With GFN1-xTB (tight binding), we obtain for Al₃GaPAs₂Sb (space group Cm, monoclinic) an average volume per atom of 22.9 Å3/atom.
Calculations on Cs₂Mg₂BrCl₂I₃ (space group Pm, monoclinic) with MACE-MPA-0 (machine-learned potential) yield an average volume per atom of 38.0 Å3/atom.
Calculations on Ga4PAs3 (space group R3m) with SevenNet-l3i5 (machine-learned potential) yield an average volume per atom of 22.9 Å3/atom.
With MACE-MPA-0+D3(BJ) (machine-learned potential), we obtain for Hg₇S₂Te₅ (space group Cm, monoclinic) an average volume per atom of 32.5 Å3/atom.
With SevenNet-l3i5 (machine-learned potential), we obtain for AgSbSe2 (space group P4/mmm) an average volume per atom of 24.0 Å3/atom.
Calculations on In₆AlGaAs₄Sb₄ (space group Pm, monoclinic) with DFT (PBE) yield an average volume per atom of 31.2 Å3/atom.
Calculations on SiO2 (space group Pna21) with Vashishta (force field) yield an average volume per atom of 14.1 Å3/atom. Measurements on SiO2 (P3221) find a volume of 12.56 Å³/atom (diffraction).
Calculations on InScO3 (space group R3c) with DFT (r2SCAN) yield an average volume per atom of 12.2 Å3/atom.
Calculations on Si₆Sn₃Ge₂C (space group P3, trigonal) with DFT (PBEsol) yield an average volume per atom of 21.4 Å3/atom.
With MACE-MPA-0+D3(BJ) (machine-learned potential), we obtain for In₅GaAl₂P₆Sb₂ (space group Pm, monoclinic) an average volume per atom of 25.4 Å3/atom.
Calculations on B₃P₂As (space group I4̄m2, tetragonal) with MACE-MPA-0 (machine-learned potential) yield an average volume per atom of 12.3 Å3/atom.
With MACE-MPA-0 (machine-learned potential), we obtain for antiperovskite Mn₃GaC an average volume per atom of 11.5 Å3/atom. Experiment gives Mn3GaC (Pm-3m) a volume of 11.83 Å³/atom (diffraction).
Calculations on strontium lead tin oxide (Sr₆PbSnO₂) (space group P4/mmm, tetragonal) with PBE+D3 yield an average volume per atom of 27.2 Å3/atom.
Calculations on ordered Sc₀.₅Al₀.₅N (space group P4̄m2, tetragonal) with DFT (PBE) yield an average volume per atom of 12.6 Å3/atom.
Calculations on manganese cobalt germanide (MnCoGe) (space group P6₃/mmc, hexagonal) with DFT (PBEsol) yield an average volume per atom of 11.7 Å3/atom.
Calculations on GaAl5As3P3 (space group Pmm2) with GFN1-xTB (tight binding) yield an average volume per atom of 21.7 Å3/atom.